Calculated properties

| compound | space group | system | functional | calculated min. direct gap [eV] | experiment |
|---|---|---|---|---|---|
| beta-GaSe | No. 194 | free-standing 2D crystal, 3-layer | DFT (LDA) | 1.137 | bulk GaSe (P63/mmc): smallest direct gap 1.97 eV (powder, diffuse reflectance) |
| trigonal Cu2InAlO4 (10-10) | No. 164 | 5.3 Å thin film | r2SCAN+rVV10 | 1.539 | - |
| beta-cristobalite SiO2 (110) | No. 122 | 7.1 Å thin film | PBE0@PBE | 6.418 | bulk SiO2 (P42/mnm): optical gap 8.75 eV (single crystal, 290 K, optical absorption threshold) |
| monoclinic Mg5ZnO6 (100) | No. 12 | 12.7 Å thin film | DFT-r2SCAN | 4.024 | - |
| KO3Br | - | (11-20)-cut slab, around 12 angstroms thick, outermost oxygen swapped out for selenium | PBE0@PBE | 4.194 | - |
| zincblende AlP | - | - | PBE+D3(BJ) | 3.252 | smallest direct gap 3.62 eV (zincblende, 298 K) |
| rhombohedral CdZnSe2 (11-20) | No. 160 | 6.3 Å thin film | HSE06@PBE | 2.454 | bulk CdZnSe2 (alloy, F-43m): band gap 2.1 eV (experimental value quoted from Adachi's 2009 compilation) |
| rhombohedral Bi2Se3 | - | free-standing 2D crystal, 2-layer | DFT-PBEsol | 0.483 | Bi2Se3 (tetradymite-type layered, R-3m): optical gap 0.58 eV (few layers, film, 4 layers, optical absorption) |
| orthorhombic TiO2 (001) | No. 62 | 13.5 Å thin film | DFT-PBEsol | 2.790 | bulk TiO2 (anatase, I41/amd): smallest direct gap 3.5 eV |
| In6P5As | Cm | - | DFT-PBEsol | 0.421 | - |
| orthorhombic RbYCdAs2 | No. 36 | - | PBE0@PBE | 2.043 | - |
| SrCaTe2 | P4/mmm | (110) surface, 9.7 Å film | HSE06@PBE | 2.737 | - |
| ilmenite-type CdSnO3 | - | - | PBE+D3 | 1.277 | band gap 3.07 eV (ilmenite) |
| diamond cubic Si | Fd-3m | (111) surface, 6.3 Å film, hydrogen-capped | PBE0@PBE | 3.442 | bulk Si (Fd-3m): smallest direct gap 3.5 eV (single crystal, approximate) |
| tetragonal TlGaSe2 (100) | No. 140 | 3.9 Å thin film | HSE06@PBE | 1.539 | - |
| MgCdS2 | P3m1 | (11-20) surface, 8.2 Å film | DFT (LDA) | 2.322 | - |
| ZrO2 | - | (001)-cut slab, ~8 Å thick | HSE06@PBE | 4.995 | - |
| zincblende GaN (110) | - | 9.6 Å thin film | GLLB-SC | 3.265 | bulk GaN (cubic, F-43m): band gap 3.3 eV |
| orthorhombic SrCaSi (100) | No. 62 | 8.1 Å thin film | DFT-HSE06 | 0.571 | - |
| MgCdZn2O4 | Amm2 | (110) surface, 7.7 Å film | DFT-PBE | 0.660 | - |
| tetragonal KAlF4 (100) | No. 119 | 18.3 Å thin film | HSE06@PBE | 8.304 | - |
| InGaO3 | R3c | (11-20) surface, 10.5 Å film | HSE06@PBE | 2.993 | bulk InGaO3 (β-Ga2O3 type, C2/m): band gap 3.3 eV (approximate) |
| wurtzite CdS | P63mc | (11-20) surface, 12.4 Å film | HSE06@PBE | 2.580 | bulk CdS (P63mc): band gap 2.5 eV (298 K) |
| monoclinic InGaAl2N4 (010) | No. 8 | 8.1 Å thin film | DFT-PBEsol | 1.546 | - |